DFT results

r2SCAN meta-GGA run on C15 HoIr₂ finished: V/N = 17.6 Å^3/atom [measured: volume 17.60 Å³/atom (diffraction)]
r2SCAN+rVV10 run on LaSi₃As₅ (P2₁, no. 4) finished: V/N = 23.1 Å^3/atom
r2SCAN meta-GGA run on Cr₅Al₂Si (I4/mcm, no. 140) finished: V/N = 14.0 Å^3/atom
r2SCAN meta-GGA run on Be₁₃Si₃B₆C₂ (P1, no. 1) finished: V/N = 8.1 Å^3/atom
r2SCAN+U run on FeMoO3 (Pnma) finished: V/N = 12.2 Å^3/atom
r2SCAN meta-GGA run on Fe₃Ir₅B₂ (P4/mbm, no. 127) finished: V/N = 12.5 Å^3/atom
r2SCAN meta-GGA run on Fe₂Ni (Pnma, no. 62) finished: V/N = 11.5 Å^3/atom
r2SCAN+rVV10 run on CdAlSbSe (Pmn2₁, no. 31) finished: V/N = 28.5 Å^3/atom
r2SCAN meta-GGA run on Fe₄CoPt₃ (P4/mmm, no. 123) finished: V/N = 13.4 Å^3/atom
r2SCAN meta-GGA run on V2Mn2C3 (R-3m) finished: V/N = 9.4 Å^3/atom
r2SCAN+rVV10 run on Cu₃Ge₂Sb₅ (P3, no. 143) finished: V/N = 23.6 Å^3/atom
r2SCAN+rVV10 run on TiSn₃O₅ (C2/m, no. 12) finished: V/N = 16.4 Å^3/atom
r2SCAN meta-GGA run on CuBS₂ (Pna2₁, no. 33) finished: V/N = 14.1 Å^3/atom
r2SCAN meta-GGA run on LiBe₄P₃ (Cmcm, no. 63) finished: V/N = 13.3 Å^3/atom
r2SCAN meta-GGA run on PtGaAlO₅ (P1̄, no. 2) finished: V/N = 9.7 Å^3/atom
r2SCAN meta-GGA run on HgZnSe2 (C2/c) finished: V/N = 24.9 Å^3/atom